Simulation summary

orthorhombic Cr8PaSn7GeAs7O48 (Cmm2) / r2SCAN+U (remark: the magnetic order is undecided) / largest atomic moment: 2.45 μB / magnetisation: 0.09 T / lead of parallel spins over the best other order: -1 meV per magnetic atom
hexagonal Ti2Mn3Co (P6_3/mmc) / r²SCAN / largest atomic moment: 3.09 μB / magnetisation: 1.04 T / size of the spin polarisation at Fermi level: 14 %
tetragonal KGdRu3Si2As (P4/nmm) / r²SCAN (remark: the magnetic order is undecided) / largest atomic moment: 7.08 μB / magnetisation: 0.48 T / size of the spin polarisation at Fermi level: 11 % / lead of parallel spins over the best other order: 0.0 meV per magnetic atom
trigonal HgMnTeO6 (P321) / r2SCAN+U / largest atomic moment: 2.76 μB / magnetisation: 0.33 T / lead of parallel spins over the best other order: 7 meV per magnetic atom
KMn2N2 (I4/mmm) / r²SCAN (remark: the magnetic order is undecided) / largest atomic moment: 3.04 μB / magnetisation: 0.00 T / size of the spin polarisation at Fermi level: 0.00 % / lead of parallel spins over the best other order: -281 meV per magnetic atom
Na2Mg2NiGa4Al18Ti2O41 (C2/m) / r²SCAN / largest atomic moment: 1.62 μB / magnetisation: 0.00 T / lead of parallel spins over the best other order: -9 meV per magnetic atom
hexagonal MnGe (P6_3/mmc) / r²SCAN / largest atomic moment: 3.32 μB / magnetisation: 1.10 T / size of the spin polarisation at Fermi level: 26 % / lead of parallel spins over the best other order: 107 meV per magnetic atom [expt.: MnGe (B20 cubic, P213): ordered moment = 1.83 μB (for Mn, 10 K, neutron powder diffraction); MnGe (cubic B20 (FeSi type), P213): saturation moment per atom = 1 μB (ceramic, high-field magnetisation)]
orthorhombic CaV2O4 (Fddd) / r2SCAN+U / largest atomic moment: 1.55 μB / magnetisation: 0.00 T / lead of parallel spins over the best other order: -2 meV per magnetic atom [expt.: CaV2O4 (antiferromagnetic low-temperature phase, P21/c): ordered moment = 1.06 μB (for V, neutron powder diffraction)]
orthorhombic TlFeO3 (Pnma) / r2SCAN+U / largest atomic moment: 3.96 μB / magnetisation: 0.00 T / lead of parallel spins over the best other order: -189 meV per magnetic atom
hexagonal YScGe3 (P6_3/mmc) / r²SCAN (remark: the magnetic order is undecided) / largest atomic moment: 0.22 μB / magnetisation: 0.05 T / size of the spin polarisation at Fermi level: 22 % / lead of parallel spins over the best other order: 1 meV per magnetic atom
triclinic Cs16Li16Co7O28(SO4) (P1) / r2SCAN+U (remark: the magnetic order is undecided) / largest atomic moment: 2.95 μB / magnetisation: 0.05 T / lead of parallel spins over the best other order: -4 meV per magnetic atom
triclinic LiZn6NbMo16O56 (P1) / r²SCAN (remark: the magnetic order is undecided) / largest atomic moment: 0.86 μB / magnetisation: 0.02 T / lead of parallel spins over the best other order: 0.0 meV per magnetic atom